DFT results

Within r²SCAN+SOC, La2Zr2BiPb in Imma (remark: doubtful: it includes the strain energy of another functional's geometry) is found to have an alloy formation enthalpy from the P4/nmm parent compounds LaZrBi and LaZrPb of -3.612 meV atom⁻¹.
BaCoNiP2 in I-4m2 was studied in LAK, where its theoretical band-gap energy equals 0.00 eV.
Experiment gives Ga (Cmce) at ambient pressure a highest zone-centre phonon of 246 cm⁻¹ (Raman scattering). Within LDA, gallium in Cmcm (12 GPa) (remark: without LO-TO splitting) is found to have a highest Γ-point phonon frequency of 236 1/cm.
Within GGA-PBEsol, Mg2Si3GeO10 in P-1 is found to have a heat of formation of -2.62 eV/atom.
ZnPd2Cu in Fm-3m was studied in LDA, where its DOS within ~0.2 eV of E_F equals 0.164 states/eV per atom and its Fermi velocity averaged over the Fermi surface equals 9.981 10⁵ m/s.
Within r²SCAN, calcium pyrovanadate in P-1 (uniaxially strained by +3% along [010]) (remark: without LO-TO splitting) is found to have a highest Γ-point phonon frequency of 928 1/cm.
Within r²SCAN, AgHg2AlTe4 in I-42m is found to have a density ρ of 6.573 g/cm^3, a ⟨d_NN⟩ of 2.711 Å, a unit-cell edge length a of 6.472 Å, a c of 12.62 Å and a mean distance between the aluminum site and the 4 closest atoms of 2.640 Å.
CsAgPo in P4/nmm was studied in r²SCAN, where its mean atomic volume equals 38.6 A^3/atom.
In the lab, unstrained HgSe (F-43m) shows a highest zone-centre phonon of 133 cm⁻¹ (90 K, Raman scattering). zinc-blende HgSe in F-43m (+2% biaxial strain in the (110) plane, other dimensions held) was studied in PET-OMat-S (machine-learned potential) (remark: without LO-TO splitting), where its highest Γ-point phonon frequency equals 104 1/cm.
Mg3PBr3 in Pm-3m was studied in LDA, where its heat of formation equals -1.46 eV/atom.
AuC2N3 in Cmcm was studied in HSE06+D3, where its unit-cell edge length a equals 3.548 Å, its lattice constant b equals 6.176 Å, its c equals 16.63 Å, its density ρ equals 4.794 g/cm^3, its ⟨d_NN⟩ equals 1.312 Å and its shortest Au–neighbor distance in the first coordination shell equals 1.954 Å.
NiCo2Ga3 in P4/mmm was studied in r²SCAN, where its heat of formation equals -0.23 eV/atom.